First-principles data

SrCuAs [I41md, No. 109], neutral Cu antisite on the As site, 54-atom cell by r²SCAN => mean outward shift of the defect site's first shell of neighbours 0.029 Å, largest shift of a host atom 0.067 Å
Ba2MnWO6 [I4/mmm] by HSE (remark: not the ground state) => calculated gap between filled and empty levels 2.199 eV, largest spin moment on one atom 4.387 μB; vs experiment: Ba2MnWO6 (cubic double perovskite, Fm-3m): ordered moment 4.5 μB (for Mn, 2 K, neutron powder diffraction)
BaSrIn (110) surface [F-43m, No. 216], 14.4 Å film by r²SCAN => mean distance to the nearest neighbour 3.498 Å, distance between the film's outermost nuclei 11.79 Å, shortest distance between two atoms 3.420 Å
Ba2Pt3 [Cmce], (110) surface, 9.7 Å film by GGA-PBEsol => surface energy 1.01 J/m2
Zr2PtPdAl2 [P-6m2], neutral Al-on-Zr antisite, 36-atom cell, from the pure elements by PET-OMAD-S (machine-learned potential) => formation energy 0.74 eV
LaAuSTe [Pbcm, No. 57], As on the S site, 1 in 8 by HSE (remark: doubtful: it includes the strain energy of another functional's geometry) => substitution energy 2.27 eV
W2Al (11-20) surface [P-3m1, No. 164], 13.3 Å film by HSE => work function 5.03 eV
Ti4Co7Ge6 [Im-3m], Al substituting for Ge, 1 in 12 by PET-OMAD-S (machine-learned potential) => substitution energy 0.34 eV
LuWO4 [P2/c], (010) surface, 5.5 Å film by GGA-PBEsol => density of states within about 0.2 eV of the Fermi level 0.861 states/eV per atom
Ba5Bi2O2 [C2/m, No. 12] by GGA-PBEsol => hole mass (harmonic mean over directions) 0.983 m_e
ZrVTe4, sheet by r²SCAN+rVV10 => density of states within about 0.4 eV of the Fermi level 0.456 states/eV per atom, spin polarisation near the Fermi level 58.39 %, largest spin moment on one atom 1.824 μB
Mn3B4 (100) surface [Immm, No. 71], 4.4 Å film by GGA-PBEsol (remark: doubtful) => net magnetic moment 0.82 μB/atom
TiRhPtAu (100) surface [I-4m2, No. 119], 9.9 Å film by r²SCAN+SOC (remark: doubtful: it includes the strain energy of another functional's geometry) => surface energy 2.21 J/m2
Fe2CoGe (110) surface [F-43m, No. 216], 4.0 Å film by r²SCAN => net magnetic moment 1.88 μB/atom
Pd4Zn2GaSn [P4/mmm, No. 123], neutral Sn antisite on the Pd site, 32-atom cell, from the pure elements by r²SCAN+SOC => formation energy 2.44 eV
Pt7Cu4 [P-1, No. 2] by HSE (remark: doubtful: it includes the strain energy of another functional's geometry) => formation energy -0.16 eV/atom